Computed values

Crystal; Symmetry; Theory; Bulk modulus [GPa]; expt.
B2 LiTl; -; DFT (r2SCAN); 32; -
tetragonal spinel CuCr₂O₄; -; r2SCAN+U; 189; bulk modulus 152 GPa (powder, 300 K, diamond-cell X-ray diffraction in helium)
Er₂MgTe₄; Fd-3m; r2SCAN+rVV10; 46; -
Cu2MnSiSe4; Pmn21; r2SCAN+rVV10; 70; -
CaRh₂Sn; Fm-3m; DFT (r2SCAN); 131; -
ZnGaPbSb₃; Imm2; r2SCAN+rVV10; 48; -
Nd₃MnBi₅; P6₃/mcm; r2SCAN+rVV10; 60; -
LiSc₃Te₄; I4/mmm; r2SCAN+rVV10; 60; -
BaTeF₆; Fdd2; r2SCAN+rVV10; 38; -
Nb₅Al₃; I4/mcm; r2SCAN+rVV10; 166; -
InCrO₃; R-3; DFT (r2SCAN); 201; -
Y₇SbS₅; Cmcm; r2SCAN+rVV10; 91; -
Al₈SnO₁₄; Pmc2₁; DFT (r2SCAN); 141; -
CoB₂O₄; C2/c; r2SCAN+U; 195; -
Ba₂InO₃Br; P4/nmm; DFT (r2SCAN); 56; -
In₂SeS₅; P1; r2SCAN+rVV10; 16; -
Ti5Pd; P4/mmm; r2SCAN+rVV10; 127; -
RaBa(O₂)₂; Cmmm; r2SCAN+rVV10; 79; -
SrLa4Si3O13; P63; DFT (r2SCAN); 123; -
CaBe₂N₂; P-3m1; DFT (r2SCAN); 166; -
SrSc₂S₄; Pnma; DFT (r2SCAN); 75; -
Zr3Al4C6; R-3m; DFT (r2SCAN); 199; -
Ag₂BeSnTe₄; I-42m; r2SCAN+rVV10; 48; -
InWO₄; P-1; DFT (r2SCAN); 186; -
Sc₂SnTe₄; C2/m; DFT (r2SCAN); 37; -
Bi₂₄CrSb₇Te₄₈; Cm; r2SCAN+rVV10; 26; -
CaZn₂Te₃; Cc; r2SCAN+rVV10; 36; -
Y₄MgN₃; P6₃/mmc; DFT (r2SCAN); 96; -
AuSO₄; Pbca; r2SCAN+rVV10; 25; -
Sc₆Rh₂Sn; Immm; DFT (r2SCAN); 84; -
Zr₄AlN₂; Cmcm; r2SCAN+rVV10; 171; -
ZnFeSi2O6; C2/c; r2SCAN+U+rVV10; 101; -